DFT results

Crystal, Space group, System, Method, Net magnetic moment [μB/atom], measured
USbTe, P4/nmm, -, DFT-LDA, 0.83, "saturation moment per atom 0.64 μB (5 K, spontaneous moment from easy-axis magnetisation)"
(311)-oriented L12 Ni3Fe surface, Pm-3m, 4.2-Å-thick slab, r²SCAN, 1.35, -
cesium manganese vanadium chloride CsMnVCl6, P312, "(11-20) surface plane, 12.6-Å-thick slab", r²SCAN, 0.78, -
(110)-oriented beta-cobalt(II) pyroarsenate surface, -, 9.9-Å-thick slab, HLE16, 0.55, -
BaVAs2O8, C2/m, -, HSE, 0.08, -
RhCoNiAl3 intermetallic, P3m1, "(11-20) surface plane, 8.2-Å-thick slab", DFT-LDA, 0.00, -
FePd2Ni5 intermetallic, I4/mmm, "(100) surface plane, 5.5-Å-thick slab", r²SCAN, 0.98, -
tantalum vanadium oxide Ta2VO6, C2/m, -, Hartree-Fock, 0.33, -